Calculated properties

Ti2SiWC4 (P3m1) / MACE-MPA-0 (machine-learned potential) / ΔE_f: -0.02 eV per atom
Pb3SnHf2O9 (P4/mmm), P = 1.5 GPa / DFT-PBEsol / atomic volume: 13.7 Å^3/atom
La2FePdGe4 (Amm2), ferromagnetic / LDA (VWN) / D(E) averaged from about 0.4 eV below to about 0.4 eV above E_F: 0.771 states/eV per atom / spin polarization near the Fermi level: -28.23 % / maximum spin magnetic moment on a single atom: 1.178 μB
ScCo2Al5 (I4/mmm) / PBEsol+DMFT / theoretical energy gap: 0.00 eV
Mg3Sc2Co2 (C2/m), under uniaxial strain of -2.4% in the [001] direction / DFT (r2SCAN) / atomic volume: 18.2 Å^3/atom
tungstenite (WS2) (P6_3/mmc), +1.2% shear deformation between [11-20] and [1-100] / HSE06+D3 / theoretical direct gap E_g,dir: 2.360 eV / strain-induced change in total energy: 0.509 meV atom⁻¹ / shear stress σ_s: 1.247 GPa [experimental value: WS2 (P63/mmc): smallest direct gap = 1.97 eV (roughly, as the A exciton's energy, at an unstated temperature, by spectroscopic ellipsometry, on exfoliated multilayer flakes)]
Sn6Ge5Si (P3m1), -0.8% equibiaxial strain in (0001) / GFN1-xTB (tight binding) / strain-induced change in total energy: 0.893 meV atom⁻¹ / average in-plane stress (tensile positive): -0.654 GPa
CoPt3 (C2/m), spins up-up-down / DFT (LDA) / net spin moment: 0.21 μB/atom [experimental value: Co0.25Pt0.75 (Pm-3m): saturation moment per atom = 0.61 μB]
Ag4Mg5Al (P4/mmm) / DFT-PBEsol / atomic volume: 18.0 Å^3/atom
MnCoPd2Ge8 (I4mm) / MACE-MPA-0 (machine-learned potential) (remark: not the ground state) / atomic volume: 16.9 Å^3/atom
LaTaO4 (Pbca), -2.4% equibiaxial strain in (001) / PET-OMAD-S (machine-learned potential) (remark: doubtful) / strain-induced change in total energy: 16.71 meV atom⁻¹ / average in-plane stress (tensile positive): -5.298 GPa
BaCaAsH (P6_3mc) / MACE-MPA-0 (machine-learned potential) / atomic volume: 28.6 Å^3/atom
SnO2 (I-42d) / DFT-PBEsol / atomic volume: 22.0 Å^3/atom [experimental value: SnO2 (P42/mnm): volume = 11.92 Å³/atom (diffraction)]
Mg4HgS5 (R-3m) / MACE-MPA-0 (machine-learned potential) (remark: without LO-TO splitting) / highest-frequency Γ mode without LO–TO splitting: 384 cm-1
LaLuO3 (P3m1) / DFT-PBEsol / ΔE_f: -3.51 eV per atom
Ba2FeNbO6 (P4/mmm), started as Cm / DFT (r2SCAN) / atomic volume: 13.4 Å^3/atom